DFT results

- Al₂In₂BP₅ (Cm, no. 8): DFT (PBE) formation energy -0.29 eV per atom
- Ta₂N (P3̄1m, no. 162), (101̄0)-oriented surface, 18.2 Å thick: DFT (PBE) work function 4.06 eV
- rhombohedral MoS₂, atomically thin sheet, 3-layer-thick film: r2SCAN meta-GGA calculated band gap 1.10 eV
- RuOs₃GeSn₃ (P1, no. 1): MACE-MPA-0 (machine-learned potential) volume 16.7 Å³ per atom
- hexagonal close-packed Ru, neutral C interstitial defect, supercell size: 36 atoms, reference: pure elements: AM05 (remark: doubtful: it includes the strain energy of another functional's geometry) formation energy 1.66 eV
- HfWO4 (P21): PET-OMAD-S (machine-learned potential) lowest optical phonon at the zone centre (negative if imaginary) 108.4 cm⁻¹
- FeCoNi (P3m1, no. 156), (112̄0)-oriented surface, 8.0 Å thick: DFT (PBE) work function 4.83 eV
- NbSe₂, neutral vacancy on the Se sublattice in a sheet, biaxial ε∥ = +2.4%, cell size 36 atoms, Nb-rich chemical potentials: optB88-vdW (remark: doubtful: it includes the strain energy of another functional's geometry) formation energy 0.60 eV
- Si₈GeC₅Sn₂ (Cm, no. 8): MACE-MPA-0 (machine-learned potential) volume 15.8 Å³ per atom
- CdI2-type SnSe₂, atomically thin sheet, 1-layer-thick film: LDA+SOC calculated smallest direct gap 0.981 eV [experiment: bulk SnSe2 (P-3m1): smallest direct gap 1.62 eV (optical measurement)]
- InSc3O6 (R3), Pb substituting for In, 1 in 4: DFT-LDA calculated widest gap near the Fermi level 1.935 eV, calculated gap between filled and empty levels 0.168 eV
- wurtzite AlN (P6₃mc, no. 186), neutral native Al interstitial, +1% biaxial strain in the (0001) plane, 36-atom supercell: AM05 (remark: doubtful) net spin moment of the cell 0.169 μB, largest spin moment on one atom 0.014 μB
- LiAgTa₂Te₆ (C2/m, no. 12): PET-OMat-S (machine-learned potential) volume 26.1 Å³ per atom
- NiTe, (112̄0)-oriented film, film thickness ~8 Å: DFT (PBE) work function 4.56 eV
- Sn₂Pt₂S₃Se₅ (Pm, no. 6): rVV10 (remark: doubtful) mean electron effective mass 0.86 electron masses
- Ba2ZrTaO6 (Fm-3m): DFT (PBEsol) volume 14.0 Å³ per atom